Computed values

crystal & symmetry & case & theory & result & experiment \\
\hline
InCuSeS & I2$_{1}$2$_{1}$2$_{1}$ & - & HSE06 & calculated band gap 1.01 eV & InCuSeS (alloy, I-42d): band gap = 1.2 eV \\
GaPd$_{2}$Dy$_{2}$ & Immm & - & r2SCAN & bulk elastic modulus 104 GPa & - \\
ordered CdGeAs$_{0.5}$P$_{1.5}$ & C2 & - & HSE06 & calculated minimum direct energy gap 1.35 eV; density ρ 4.82 g/cc; signed distance to the hull of all other phases (positive above) 4 meV atom⁻¹ & - \\
FeMg$_{6}$O$_{8}$ & Fm$\bar{3}$m & - & r²SCAN+U & cell volume per atom 9.7 Å³/atom & - \\
MnZnF$_{6}$ & R$\bar{3}$ & - & r²SCAN+U, from the elastic constants & longitudinal sound velocity v$_{l}$ (polycrystalline average) 4.43 km s⁻¹; polycrystalline transverse sound velocity 2.86 km s⁻¹; elastic Debye temperature 395 K & - \\
GdTlK$_{2}$I$_{6}$ & R3 & - & r²SCAN+rVV10 & highest longitudinal piezoelectric stress constant 0.08 C/m²; hydrostatic piezoelectric coefficient d$_{h}$ 4.5 pC/N; minimum principal converse piezoelectric coefficient d with the field along the polar axis 0.5 pC/N; maximum effective transverse piezoelectric coefficient e$_{31}$,f 0.10 C/m² & - \\
Nb$_{2}$TiC$_{3}$ & C2/m & - & r2SCAN & cell volume per atom 10.9 Å³/atom & - \\
ZnAs & Pbca & temperature: 300, grain: 1 & Boltzmann equation in r²SCAN & Tr(κ$_{L}$)/3 at room temperature from DFT (r2SCAN) and the Boltzmann transport equation 3.29 W/m-K; worst-direction phonon thermal conductivity k$_{ph}$ at room temperature (Boltzmann transport, r2SCAN) 2.85 W/m-K; lattice thermal conductivity anisotropy ratio κ$_{max}$/κ$_{min}$ at room temperature (BTE, r2SCAN) 1.24; mean ratio of phonon line width to phonon frequency at room temperature (DFT-BTE, r2SCAN) 3.91 %; proportion of κ$_{L}$ due to wave-like phonon tunnelling at room temperature (Boltzmann equation, r2SCAN) 6.25 %; orientationally averaged lattice thermal conductivity κ$_{lat}$ for 1 nm grains at room temperature from the Boltzmann transport equation with r2SCAN 0.428 W/m-K & thermal conductivity = 2 W/(m K) (295 K, total conductivity measured at 2-400 K) \\
ZnMn$_{7}$N$_{2}$ & P4/mmm & - & r2SCAN & maximum atomic magnetic moment μ$_{max}$ 3.88 μB; saturation magnetization 1.11 T; magnitude of the spin polarization at the Fermi level 37 %; E(lowest non-FM order) − E(FM) -118 meV per magnetic atom & - \\
GaLaTeO$_{6}$ (2$\bar{1}$$\bar{1}$2) & P312 & - & r2SCAN & IP 6.89 eV & - \\
TeF4 & P212121 & - & HSE06 & calculated band gap 5.87 eV & - \\
Nb$_{2}$ZrO$_{7}$ & Pa$\bar{3}$ & - & HSE06 & calculated band gap 5.20 eV & - \\
ZnCu$_{2}$SiTe$_{2}$Se$_{2}$ (01$\bar{1}$) & P1 & - & r2SCAN & surface energy per unit area 0.38 J m-2 & - \\
Bi2GeO5 & Cmc21 & - & r²SCAN+rVV10 & aa component of the lattice thermal conductivity tensor at room temperature (BTE with r2SCAN force constants) 1.29 W/m-K; lattice thermal conductivity along the b axis at room temperature (BTE, r2SCAN) 1.80 W/m-K; c-axis phonon thermal conductivity κ$_{ph}$ at room temperature (Boltzmann transport equation, r²SCAN meta-GGA) 2.28 W/m-K; phonon mean free path at 50% cumulative lattice thermal conductivity at room temperature (BTE, r2SCAN) 9.7 nm; mean κ$_{lat}$ at room temperature with no phonon–isotope scattering (r2SCAN phonon BTE) 1.79 W/m-K; Γ$_{4ph}$/Γ$_{total}$ of heat-carrying phonons at room temperature (r2SCAN, BTE) 17.7 % & - \\
ScYSe$_{3}$ & Cmcm & - & perturbation theory (r²SCAN) & electronic relative permittivity ε$_{el}$ provided to AMSET 8.9 & - \\
Ni$_{4}$Sr$_{3}$As$_{4}$ & Immm & - & r2SCAN & magnetic moment 0.00 Bohr magnetons per atom & - \\
MnMgTe$_{2}$ & I$\bar{4}$2d & - & r2SCAN & frequency of the lowest Γ-point optical mode 54 cm^-1 & - \\
Bi$_{3}$In$_{3}$Y$_{10}$ & P$\bar{6}$2m & wavelength: 633, thickness: 10 & PBEsol, from the optical spectrum & ħω_p (Drude) 1.55 eV & - \\
Sc5MoN6 & C2/m & - & r2SCAN & cell volume per atom 11.1 Å³/atom & - \\
Y2ScN3 & P-3m1 & temperature: 300, bands: hse06, carriers: electrons, doping: 19 & strained cells' stresses (r²SCAN) & longitudinal modulus M passed to AMSET 358 GPa & - \\
SnNiTh (210) & F$\bar{4}$3m & spin-restricted & r2SCAN & surface energy per unit area 1.49 J m-2 & - \\
Zr$_{4}$BN (001) & Imma & - & r2SCAN & surface energy per unit area 1.81 J m-2 & - \\
CdBa$_{2}$As$_{2}$ & Cmc2$_{1}$ & - & evGW0 & calculated band gap 1.18 eV & - \\
Ta$_{5}$Ge$_{3}$ & I4/mcm & - & phonons alone in r²SCAN, at 300 K & r2SCAN electron mean free path at room temperature 5.5 nm & - \\
beta-GaNaO$_{2}$ & - & - & strained cells' levels (r²SCAN, without spin-orbit coupling) & deformation potential Ξ of the conduction band 2.2 eV & - \\
ZnBaO$_{2}$ & P3$_{1}$21 & - & r²SCANh & cell volume per atom 16.7 Å³/atom & volume = 16.84 Å³/atom (diffraction) \\
Cu2Al2TeS3 & C2 & - & r2SCAN & formation enthalpy -0.79 eV atom⁻¹ & - \\
Hf$_{3}$Se$_{2}$ & I4/mmm & - & r²SCAN+D4 & bulk elastic modulus 61 GPa & - \\
ZrPd2 & Immm & (013) surface & r²SCAN+rVV10 & surface energy per unit area 2.13 J m-2 & - \\
rock salt ZrSe & - & - & r2SCAN & width of the transparency window above the lowest plasmon 0.00 eV; spectral width of the hyperbolic region 0.00 eV; chroma C* 5; lightness L* 91.4; red–green coordinate a* 0.00; yellowness (b*) 5 & - \\
Nb$_{2}$Sr$_{3}$O$_{7}$ (001) & I4/mmm & - & r2SCAN & surface energy per unit area 0.85 J m-2 & - \\
ordered In$_{0.5}$Ga$_{0.5}$O & Pbca & - & r2SCAN & density ρ 6.03 g/cc; signed distance to the hull of all other phases (positive above) 183 meV atom⁻¹; E$_{coh}$ 4.24 eV atom⁻¹ & - \\